{"formula": "Au2Ti3", "sg": "I4/mmm, tetragonal", "xc": "r2SCAN", "density [g/cm³]": 10.51, "mean distance to the nearest neighbour [Å]": 2.745, "lattice constant a [Å]": 3.303, "lattice constant c [Å]": 15.57, "mean distance from the Ti site to its 14 nearest neighbours [Å]": 2.996}
{"formula": "Ba2O6TaZr", "sg": "Fm-3m, cubic", "case": "on the lattice of Ba2TiTaO6", "xc": "r2SCAN", "mean distance to the nearest neighbour [Å]": 2.167, "mean distance from the Zr site to its 6 nearest neighbours [Å]": 2.068}
{"formula": "AgLaNiZn", "sg": "R3m, rhombohedral", "xc": "PBEsol", "density of states within about 0.2 eV of the Fermi level [states/eV per atom]": 0.634, "mean Fermi velocity [10⁵ m/s]": 4.166, "shear modulus (Hill average) [GPa]": 27.10, "Young's modulus (Hill average) [GPa]": 73.18, "elastic constant C11 [GPa]": 128.6, "elastic constant C12 [GPa]": 70.77}
{"formula": "Ga3InAs2Sb2", "sg": "Pmm2", "xc": "LDA", "remark": "without LO-TO splitting", "highest zone-center phonon frequency [cm-1]": 248}
{"formula": "Al2CuMgPt2Zr3", "sg": "Amm2, orthorhombic", "xc": "HSE06", "formation energy [eV/atom]": -0.83}
{"formula": "ScNi5", "sg": "F-43m", "xc": "HSE06", "Poisson's ratio (Hill average)": 0.294, "longitudinal speed of sound in a polycrystal [km/s]": 6.046, "transverse speed of sound in a polycrystal [km/s]": 3.268, "elastic Debye temperature [K]": 472.9}
{"formula": "Ag3Sb", "sg": "Pmmn, orthorhombic", "case": "+1.5% biaxial strain in the (010) plane", "xc": "MS0", "calculated band gap [eV]": 0.00, "measured": "unstrained Ag3Sb (phase not stated): band gap 0 eV (metallic, no gap)"}
{"formula": "Rb2NaAlCl6", "sg": "Fm-3m", "xc": "revTPSS", "volume [Å³/atom]": 26.5}
{"formula": "Pt5V", "sg": "P4/mmm, tetragonal", "xc": "HSE06", "formation energy [eV/atom]": -0.32}
{"formula": "CuRhScZr", "sg": "F-43m, cubic", "case": "+1.5% biaxial strain in the (001) plane", "xc": "HISS", "density of states within about 0.2 eV of the Fermi level [states/eV per atom]": 0.538, "mean Fermi velocity [10⁵ m/s]": 5.240, "energy relative to the unstrained cell [meV/atom]": 4.947, "mean in-plane stress, positive in tension [GPa]": 3.180}
{"formula": "GaNbO4", "sg": "C2/m, monoclinic", "case": "+4.5% biaxial strain in the (010) plane", "xc": "r2SCAN+rVV10", "volume [Å³/atom]": 13.0, "measured": "unstrained GaNbO4 (C2): volume 12.59 Å³/atom (diffraction)"}
{"formula": "RbK3Cu4O4", "sg": "Imm2", "xc": "PBEsol", "volume [Å³/atom]": 21.6}
{"formula": "NbScSn", "sg": "P4/nmm, tetragonal", "xc": "r2SCAN", "density of states within about 0.2 eV of the Fermi level [states/eV per atom]": 0.964, "Drude plasma energy (mean over directions) [eV]": 3.195, "Drude plasma energy (in the basal plane) [eV]": 3.398, "Drude plasma energy (along c) [eV]": 2.743, "resistivity times mean free path, ρλ (mean over directions) [10⁻¹⁶ Ω m²]": 14.43, "resistivity times mean free path, ρλ (in the basal plane) [10⁻¹⁶ Ω m²]": 13.33}
{"formula": "Al5RhZr", "sg": "P4/mmm, tetragonal", "xc": "r2SCAN", "resistivity from phonons at 300 K (in the basal plane) [μΩ cm]": 9.844, "resistivity from phonons at 300 K (along c) [μΩ cm]": 13.93, "electron-phonon coupling constant λ": 0.272, "electrons' mean free path at 300 K [nm]": 14.86}
{"formula": "Cl6GeNa2Sn", "sg": "R3, rhombohedral", "case": "-0.5% uniaxial strain along [1-100]", "xc": "PBEsol", "remark": "without LO-TO splitting", "highest zone-center phonon frequency [cm-1]": 267}
{"formula": "BaIrO6Si", "sg": "P312, trigonal", "case": "+2% uniaxial strain along [11-20]", "xc": "optB86b-vdW", "net magnetic moment [μB/atom]": 0.16}